DFT results

formula	symmetry	system	theory	remark	maximum zone-center phonon frequency (no LO-TO splitting) [1/cm]	experiment
Ba₃P₂Sb₂SrZn₂	Pm, no. 6	on the lattice of Ba3SrZn2As2Sb2	r2SCAN	without LO-TO splitting	344	-
Cd5HgSe6	P3m1	-	PBEsol	without LO-TO splitting	196	-
ordered Hf₀.₅Ti₀.₅Te₃	Pm, no. 6	-	r2SCAN+D3(BJ)	without LO-TO splitting	256	-
AgAuPd₂Si₄Sr₂	C222, no. 21	-	SevenNet-l3i5 (machine-learned potential)	without LO-TO splitting	353	-
Ag₂IrY₃	P3̄m1, no. 164	-	PET-OMAD-S (machine-learned potential)	without LO-TO splitting	172	-
CoCuNiSn₂	P3m1, no. 156	+2% biaxial strain in the (11-20) plane	HSE06	without LO-TO splitting	262	-
silicon disulfide	Pna2₁, no. 33	+1.5% biaxial strain in the (001) plane, other dimensions held	HISS	without LO-TO splitting	597	unstrained SiS2 (bulk chain structure of edge-sharing tetrahedra, Ibam): highest zone-centre phonon 630 cm⁻¹ (Raman)
Ca₂Co₃FeP₂Si₂	C2, no. 5	-1.2% biaxial strain in the (001) plane	PBEsol	without LO-TO splitting	422	-
AlN₇Sc₅Y	R3m, no. 160	-2% uniaxial strain along [1-100]	MACE-MPA-0 (machine-learned potential)	without LO-TO splitting	660	-
Ni₆SnTa	P4/mmm, no. 123	-	HISS	without LO-TO splitting	270	-
MgLa2TiO6	C2/m	-1.2% uniaxial strain along [001]	r2SCAN	without LO-TO splitting	734	unstrained MgLa2TiO6 (P21/c): highest zone-centre phonon 722.2 cm⁻¹ (powder, Raman)
Ag₈W	I4/mmm, no. 139	-	PBEsol	without LO-TO splitting	165	-
AuPtRhZr	Pmmm, no. 47	-	r2SCAN	without LO-TO splitting	189	-
Ag2ZnSnS4	I-4	at 4 GPa	LC-ωPBE	without LO-TO splitting	406	-
CdS₃TeZn₃	P3m1, no. 156	-	PET-MAD-S 1.6 (machine-learned potential)	without LO-TO splitting	330	-
Ag₃In₂La	Cmmm, no. 65	-	HSE06	without LO-TO splitting	193	-
ordered InSe₀.₇₅S₀.₂₅	R3m, no. 160	+1% uniaxial strain along [11-20], other dimensions held	MACE-MPA-0+D3(BJ) (machine-learned potential)	without LO-TO splitting	262	-
CdCuPd₂	Fm3̄m, no. 225	on the lattice of ZnPd2Cu	HSE06	without LO-TO splitting	235	-
Li₂RbSb	R3̄m, no. 166	-	PET-MAD-S 1.6 (machine-learned potential)	without LO-TO splitting	390	-
MoN₃Ta₂	R32, no. 155	+2% uniaxial strain along [0001], other dimensions held	r2SCAN	without LO-TO splitting	564	-
KLiSe	P-6m2	-	PBEsol	without LO-TO splitting	377	-
VHf2NbC4	Pmmm	-	MACE-MPA-0 (machine-learned potential)	without LO-TO splitting	712	-
Zr4CN	Cmmm	+2% biaxial strain in the (010) plane, other dimensions held	r2SCAN	without LO-TO splitting	564	-
CHf₂	P3̄m1, no. 164	on the lattice of Ta2C	BEEF-vdW	without LO-TO splitting	637	-
Nb₃V₄	I4/mmm, no. 139	-	PET-OMat-S (machine-learned potential)	without LO-TO splitting	227	-
CsIrSe₂	P6₃/mmc, no. 194	-	r2SCAN	without LO-TO splitting	214	-
BiNa₂Rb	Fm3̄m, no. 225	-	PBEsol	without LO-TO splitting	128	-
Sn2Si3C3	Pm	+1% biaxial strain in the (100) plane, other dimensions held	PBEsol	without LO-TO splitting	1017	-
rubidium niobate	R3m, no. 160	on the lattice of KNbO3	SevenNet-l3i5 (machine-learned potential)	without LO-TO splitting	574	-
sodium tetrachloromercurate	Cmmm, no. 65	-	r2SCAN+D3(BJ)	without LO-TO splitting	218	-
In₄N₂PSb	Pm, no. 6	-	r2SCAN	without LO-TO splitting	496	-
CaZn2Ga3	P6/mmm	-	PBEsol	without LO-TO splitting	232	-